First-principles data

Task: estimate the DD-RSH-CAM with spin-orbit coupling result for CdAlSbSe (R3m, rhombohedral).
Answer: computed energy gap 1.31 eV

Q: What does DD-r²SCANH with spin-orbit coupling give for Cs3LaF6 (P21/c, monoclinic)?
A: The computed energy gap is 10.91 eV.

Task: estimate the GW (G0W0 from r²SCAN) result for Ga2GeS (I-42d) (start: r²SCAN).
Answer: computed energy gap 1.80 eV

Q: What does HSE06 hybrid DFT give for Cd24Be7PdSe32 (P-43m)?
A: The computed energy gap is 0.00 eV.

Task: estimate the DD-r²SCANH with spin-orbit coupling result for MgBeSn2P4 (I-4).
Answer: computed energy gap 1.97 eV

Q: What does HSE06 hybrid DFT give for LaTmCu2W4O16 (P1) (remark: 4f levels left out)?
A: The computed energy gap is 2.73 eV.

Q: What does HSE06 hybrid DFT give for Ba8Sr8Ca7SnMo8O48 (F-43m, cubic)?
A: The computed energy gap is 0.00 eV.

Q: What does evGW0 give for InSeS (P21/c, monoclinic)?
A: The computed energy gap is 2.36 eV.

Task: estimate the B3LYP result for Si7C (P-43m).
Answer: computed energy gap 0.75 eV

Task: estimate the HSE06 hybrid DFT result for BaCu2SnS4 (P3121, trigonal).
Answer: computed energy gap 1.60 eV
As measured, BaCu2SnS4 (P3121) has a band gap of 1.96 eV (powder, 295 K, diffuse reflectance).

Task: estimate the QSGW result for CdAlSbTe (R3m, rhombohedral).
Answer: computed energy gap 2.25 eV

Task: estimate the G0W0 with spin-orbit coupling result for Mg4ZnSe5 (R3m, rhombohedral).
Answer: computed energy gap 3.52 eV

Q: What does r2SCAN meta-GGA give for V3GaC (Cmcm, orthorhombic)?
A: The computed energy gap is 0.00 eV.

Q: What does HSE06 hybrid DFT give for GeAsSe (Pnna, orthorhombic)?
A: The computed energy gap is 2.27 eV.

Task: estimate the HSE06 hybrid DFT result for Sr3Lu4O9 (R32, rhombohedral).
Answer: computed energy gap 4.71 eV

Q: What does r²SCAN+rVV10 give for Ga4Se3S (P63mc, hexagonal)?
A: The computed energy gap is 1.54 eV.

Q: What does HSE06 hybrid DFT give for orthorhombic GeS (Pnma)?
A: The computed energy gap is 1.68 eV.
In the lab, GeS (Pnma) shows a band gap of 1.6 eV.

Q: What does HSE06 hybrid DFT give for CuAlSeS (I212121, orthorhombic)?
A: The computed energy gap is 2.63 eV.

Q: What does r2SCAN meta-GGA give for MgHf2N3 (P-3m1, trigonal)?
A: The computed energy gap is 0.00 eV.

Task: estimate the GW (G0W0 from r²SCAN) result for CdIn3AsTe4 (P1, triclinic) (start: r²SCAN).
Answer: computed energy gap 1.53 eV

Task: estimate the HSE06 hybrid DFT result for Hf3GeN (Cmcm, orthorhombic).
Answer: computed energy gap 0.00 eV

Task: estimate the r²SCANh result for Zn8Si8BiSb3As12 (C2, monoclinic).
Answer: computed energy gap 1.43 eV

Q: What does r²SCAN+rVV10 give for K2PtCl6-type Rb2HfCl6?
A: The computed energy gap is 4.48 eV.

Q: What does r2SCAN meta-GGA give for NbSi23O48 (P1, triclinic)?
A: The computed energy gap is 1.49 eV.